Task: estimate the r²SCAN+U result for VMoF6 in Fm-3m, cubic.
Answer: magnetic moment 0.12 μB per atom

Task: estimate the r²SCAN+U result for RbCuPdF5 in Imma, orthorhombic.
Answer: average volume per atom 15.5 Å³ per atom
In experiments on RbCuPdF5 (Pnma), the volume is 16.70 Å³/atom (diffraction).

Task: estimate the r²SCAN result for Na14Zn2S9 in P-3, trigonal.
Answer: formation enthalpy -1.23 eV/atom

Q: What does HSE give for CsI4 in P2_1/c, monoclinic?
A: The computed bandgap is 2.47 eV.

Task: estimate the HSE result for Ra2YV3O8 in Cmmm.
Answer: computed bandgap 1.18 eV

Q: What does r²SCAN give for ScGeF7 in P2_1/m, monoclinic?
A: The avg. Bader vol. (Sc) is 8.2 Å³, the avg. Bader vol. (Ge) is 5.4 Å³ and the avg. Bader vol. (F) is 13.4 Å³.

Task: estimate the r²SCAN result for NbVGa in Imma, orthorhombic.
Answer: principal component of the electric field gradient at the niobium site -2.15 ×10²¹ V/m², Nb quadrupolar asymmetry parameter ηQ 0.46, magnitude of the Nb quadrupole coupling constant 16.7 MHz, highest Nb NQR frequency 2.73 MHz, principal component of the electric field gradient at the vanadium site 1.78 ×10²¹ V/m² and V quadrupolar asymmetry parameter ηQ 0.19

Task: estimate the r²SCAN+U+rVV10 result for Al2TiBr8 in Pnnm.
Answer: average titanium spin moment with its induced spin polarisation included 2 μ_B

Task: estimate the r²SCAN result for Ca2Pt4SnSb3 in P-4m2, tetragonal.
Answer: closest Pt–Sb contact distance 2.59 Å, closest Pt–Sn contact distance 2.68 Å and closest Ca–Pt contact distance 3.40 Å

Q: What does r²SCAN give for Mg4Au3Zn in P4/mmm, tetragonal?
A: The reflectivity at 450 nm is 87 %, the reflectivity at 550 nm is 88 %, the reflectivity at 633 nm is 89 % and the reflectivity at 650 nm is 89 %.

Q: What does r²SCAN give for Ag3Cd4 in Immm, orthorhombic?
A: The mean Bader charge on silver atoms is -0.24 e and the mean Bader charge on cadmium atoms is 0.18 e.

Task: estimate the r²SCAN result for CaWO4 in Cmc2_1, orthorhombic.
Answer: formation enthalpy -2.77 eV/atom
Experimentally, CaWO4 (I41/a) has a formation enthalpy of -1645.2 kJ/mol (single crystal, 298 K).

Task: estimate the r²SCAN+rVV10 result for C10H10O4 in P2_1/c, monoclinic.
Answer: closest C–H contact distance 1.08 Å, closest C–O contact distance 1.21 Å and C–C nearest-neighbor distance 1.39 Å

Task: estimate the r²SCAN result for LaMg2Sn2 in I4/mmm, tetragonal.
Answer: principal component of the electric field gradient at the lanthanum site 4.04 ×10²¹ V/m², La quadrupolar asymmetry parameter ηQ 0.00, magnitude of the La quadrupole coupling constant 20.1 MHz, highest La NQR frequency 4.32 MHz, principal component of the electric field gradient at the magnesium site -0.11 ×10²¹ V/m² and Mg quadrupolar asymmetry parameter ηQ 0.00

Task: estimate the r²SCAN result for BaRhPt2In4 in R-3m.
Answer: absorption cross section per particle volume (C_abs/V) for a small sphere immersed in water, 400 to 700 nm 24 μm²/μm³ and absorption cross section per particle volume (C_abs/V) for a small sphere immersed in water, 700 to 1350 nm 5.5 μm²/μm³

Q: What does r²SCAN+rVV10 give for NbOF3 in P-421m?
A: The me* (∥ ab) is 11 mₑ and the electron effective mass along c is 0.47 mₑ.